| compound | symmetry | case | experiment | functional | electron work function [eV] |
|---|---|---|---|---|---|
| Cu₂Ni | Fm3̄m, no. 225 | (110) slab, 11.3 Å film | - | r2SCAN+rVV10 | 4.8 |
| MnP-type nickel monosilicide | Pnma, no. 62 | (100) slab, 10.2 Å film | NiSi (Pnma): work function = 4.84 eV | GGA-PBE | 4.7 |
| diyttrium carbide electride | - | (112̄0) slab, 9.0 Å film | Y2C (R-3m): work function = 2.9 eV (polycrystal, photoelectron spectroscopy) | r²SCAN | 2.8 |
| Pt2Ni3Cu | - | (001) film, about 12 Å thick ({101} on the underlying tetragonal axes), with Co for the outermost Ni | - | RPBE | 5.1 |
| HfSi₂ (hafnium disilicide) | - | (001)-oriented slab, about 9 Å thick, with Ti for the outermost Hf | - | r²SCAN | 4.7 |
| Sn₃Y | Pm3̄m, no. 221 | (111) slab, 5.3 Å film | - | DFT-LDA | 4.1 |
| ordered TaW₀.₅Mo₀.₅ | Immm, no. 71 | (010) slab, 9.2 Å film | - | WC | 4.8 |
| Al₂GaCa₃Sb | Imm2, no. 44 | (100) slab, 10.8 Å film | - | r2SCAN+D3(BJ)-ATM | 3.5 |
| FeLaSi | - | (100)-oriented slab, about 8 Å thick (on the ordered crystal's own axes) | - | GGA-PBEsol | 3.3 |
| LaBiOSe2 | P4/nmm | (100) surface, 6.2 Å film | - | PBE+D3 | 3.5 |
| GaSb (gallium antimonide) | I4̄m2, no. 119 | (100) slab, 16.3 Å film | GaSb (F-43m): work function = 4 eV (single crystal, (100) face, p-type) | DFT-LDA | 4.4 |
| YB₂ (yttrium diboride) | - | (112̄0)-oriented slab, about 10 Å thick, with Zr for the outermost Y | - | DFT-LDA | 3.8 |
| theta-Ga₂Cu | - | (001) slab, 11.5 Å film | - | DFT-LDA | 5.0 |
| Hf4PtCd | - | (100) film, about 12 Å thick ({001} on the underlying tetragonal axes), with Zr for the outermost Hf | - | GGA-PBE | 4.0 |
| hcp Ni | P63/mmc | (0001) surface, 10.2 Å film | Ni (Fm-3m): work function = 5.1 eV | GGA-PBE | 5.1 |
| ordered Zr₀.₅Ti₀.₅N | R3̄m, no. 166 | (112̄0) slab, 9.3 Å film | - | r²SCAN | 2.6 |
| Cu2Sb-type MnAlGe | P4/nmm | (100) surface, 7.7 Å film | - | DFT-LDA | 4.6 |
| YScN₂ | P4/mmm, no. 123 | (110) slab, 14.1 Å film | - | GGA-PBEsol | 3.3 |
| HfTi2N2O | I4mm | (110) surface, 8.7 Å film | - | GGA-PBEsol | 2.4 |
| Hg₂Na | P6/mmm, no. 191 | (101̄0) slab, 17.9 Å film | - | revPBE | 2.9 |
| PtPb4 | Ccce | (001) surface, 10.0 Å film | - | GGA-PBE | 3.9 |
| TaAs | I41md | (100) surface, 6.9 Å film | - | GGA-PBEsol | 4.8 |
| RhSi | P21/c | (010) surface, 9.2 Å film | - | RPBE | 4.4 |
| Al₂W₃TiC₂ | P3m1, no. 156 | (112̄0) slab, 7.5 Å film | - | r²SCAN | 4.0 |